First-principles data

Formula; Space group; Case; Functional; Remark; Result; expt.
FeKO3; Pm-3m; -; LAK; -; formation energy from the elements -1.39 eV/atom; -
Fe3Ni; P2/m; -; BEEF-vdW; -; V/N 11.7 Å³/atom; -
C5H10N2O6; P21; -; CHGNet 0.3.0+D3(BJ) (machine-learned potential); doubtful: it relaxed to a cell whose proportions differ from the given one's by over 8%; lowest zone-center optical phonon frequency (negative if imaginary) 45.41 cm-1; -
Sr2CuO2Cl2; I4/mmm; -; MACE-MPA-0 (machine-learned potential); -; formation energy from the elements -2.22 eV/atom; -
IrW5; Cmmm; -; HSE06; -; formation energy from the elements 0.15 eV/atom; -
Au2BaAs2; P21/m; -; PET-OMat-S (machine-learned potential); without LO-TO splitting; maximum zone-center phonon frequency (no LO-TO splitting) 168 cm-1; -
HgZnBa2O4; P2/m; -; r2SCAN; -; electron effective mass 0.64 mₑ; -
Nb3In; P4/mmm; -; HSE06; -; "C33 198.6 GPa; C44 70.49 GPa; Hill-averaged Poisson ratio 0.310; isotropic aggregate VP 5.272 km s⁻¹; isotropic aggregate VS 2.766 km s⁻¹; Debye temperature (elastic) 347.1 K"; -
BeCd5S3Se3; P3m1; -; r2SCAN; -; V/N 25.2 Å³/atom; -
Sn4GaZn3Sr2; P-4m2; -; PBEsol; -; V/N 24.2 Å³/atom; -
Mn2Li14O9; P-3; -; PBEsol+DMFT; -; "largest long-lived d-shell local moment in the paramagnetic state 4.759 Bohr magnetons; largest instantaneous d-electron local moment 4.784 Bohr magnetons"; -
C14H6Br2O2; P-1; -; r²SCAN+D3(BJ); -; V/N 11.5 Å³/atom; volume = 11.91 Å³/atom (100 K, diffraction)
Ru2CoAl3; Cmmm; -; PBEsol; -; formation energy from the elements -0.61 eV/atom; -
Ga2MgTe4; Aem2; -; HLE16; -; median optical transition energy 4.550 eV; -
In4BP2Sb3; C2; -; PET-OMat-S (machine-learned potential); -; formation energy from the elements 0.32 eV/atom; -
SiSn; P63mc; -; WC; -; V/N 27.4 Å³/atom; -
SrTa2O6; C2/m; -; BEEF-vdW; -; calculated direct band gap 4.200 eV; SrTa2O6 (orthorhombic, Pnma): band gap = 4.4 eV
Ag2HgPbS2Te2; Aem2; on the lattice of Ag2HgGeS2Te2; r2SCAN; -; "threshold energy for strong absorption (10 per micrometer) 0.708 eV; reflectance at 589 nm 28.36 %; refractive index at a wavelength of 589 nm 2.736; Im(ñ) at 589 nm 1.148; refractive index at a wavelength of 193 nm 1.755; Im(ñ) at 193 nm 1.907"; -
Ni3MnHf2; R-3m; -; PET-OMat-S (machine-learned potential); -; bulk modulus 145 GPa; -
GaIn3Ag4Ba2; P-4m2; -1% uniaxial deformation along [110]; r2SCAN; -; "density of electronic states g(E) within roughly 0.2 eV on either side of the Fermi level 0.640 states/eV per atom; ΔE vs. the undeformed cell 0.182 meV per atom; applied uniaxial stress (σ > 0 for tension) -0.232 GPa"; -
Lu2Hf2O7 (lutetium hafnate); C2/m; -; LAK; doubtful: it includes the strain energy of another functional's geometry; formation energy from the elements -3.86 eV/atom; -
FeCu2; Fmmm; +1.5% biaxial strain in the (001) plane, other dimensions held; PBEsol; not the ground state; "average nearest-neighbor distance 2.511 angstrom; min. Cu–1NN distance 2.511 angstrom; longest center-to-vertex distance in the Cu coordination polyhedron 2.576 angstrom"; -
TiNiO3; R3c; -; r2SCAN; not the ground state; V/N 10.0 Å³/atom; TiNiO3 (R-3): volume = 10.08 Å³/atom (diffraction)
NiCo2Ta; I-4m2; +3% shear deformation between [100] and [001]; HSE06; -; magnetic moment per atom 0.63 μB/atom; -